Computed values

At the r²SCAN+rVV10 level, HgIBr (Cm) shows a calculated least direct gap of 2.26 eV. Experiment gives HgIBr (alloy, Cmc21) a band gap of 2.7 eV (approximate absorption edge from UV-vis diffuse reflectance).

According to HSE06 hybrid DFT, SbBO3 (Pc) has a calculated least direct gap of 4.73 eV.

At the HSE06 hybrid DFT level, NiMnI2 (R3m) shows a calculated least direct gap of 1.29 eV.

According to HSEsol, B4 MgS has a calculated least direct gap of 4.44 eV and a density of 2.10 g/cm³. In the lab, MgS (NaCl type, Fm-3m) shows a density of 2.66 g/cm³.

At the HSE06 hybrid DFT level, LiCd2AlS4 (I-42m) shows a calculated least direct gap of 3.40 eV and a density of 3.56 g/cm³.

According to HSE06 hybrid DFT, BaCdSiS4 (I-4) has a calculated least direct gap of 3.56 eV.

At the HSE06 hybrid DFT level, Ga4AlAs5 (R3m) shows a calculated least direct gap of 1.51 eV. In the lab, Al0.2Ga0.8As (alloy, F-43m) shows a band gap of 1.76 eV (film, low temperature, -400 mV bias, photocurrent onset).

At the HSE06 hybrid DFT level, SrCuCrF7 (C2/c) shows a calculated least direct gap of 4.38 eV.

According to HSEsol, Y4Ge2BrCl3 (R3m) has a calculated least direct gap of 0.93 eV, a density of 4.10 g/cm³ and an energy above competing phases of 1 meV/atom.

According to r²SCAN0, BaClF (P213) has a calculated least direct gap of 8.31 eV, a density of 3.90 g/cm³ and an energy above competing phases of 100 meV/atom. Experimentally, BaClF (phase not stated) has a density of 4.51 g/cm³ (291 K, tetragonal).

At the HSE06 hybrid DFT level, Li7N2F (C2) shows a calculated least direct gap of 2.02 eV, a density of 1.50 g/cm³ and an energy above competing phases of 57 meV/atom.

At the HSE06 hybrid DFT level, CaCd2As2 (P-3m1) shows a calculated least direct gap of 0.95 eV and a density of 5.66 g/cm³. As measured, it has a density of 5.74 g/cm³ (CaAl2Si2 type, X-ray density, X-ray diffraction).

According to DFT (PBE), Rb2LuCl5 (Fddd) has a calculated least direct gap of 4.93 eV.

At the HSEsol level, Tl2CdF4 (I4/mmm) shows a calculated least direct gap of 4.32 eV, a density of 7.82 g/cm³ and an energy above competing phases of 18 meV/atom.

According to HSE06 hybrid DFT, Cu4SiAs3P5 (P1) has a calculated least direct gap of 1.84 eV, a density of 4.80 g/cm³ and an energy above competing phases of 18 meV/atom.

At the HSE06 hybrid DFT level, FrCsTe (Pnma) shows a calculated least direct gap of 2.36 eV.

According to r2SCAN meta-GGA, Ba2CdReO6 (Fm-3m) has a calculated least direct gap of 0.21 eV.

According to r2SCAN meta-GGA, CsCaBi (Pnma) has a calculated least direct gap of 1.65 eV.

At the HSE06 hybrid DFT level, RbSrF3 (R3c) shows a calculated least direct gap of 8.23 eV.

According to HSE06 hybrid DFT, ZnZrN2 (P63mc) has a calculated least direct gap of 3.71 eV.

At the r²SCAN+U+rVV10 level, MnV3(OH)12 (Pc) shows a calculated least direct gap of 0.96 eV.

According to r2SCAN meta-GGA, K2NiO3 (C2/m) has a calculated least direct gap of 0.74 eV.

At the LAK level, LiSrSb (P63/mmc) shows a calculated least direct gap of 1.72 eV.

According to r²SCAN+rVV10, Hg2InGa3Te8 (P-4) has a calculated least direct gap of 1.10 eV.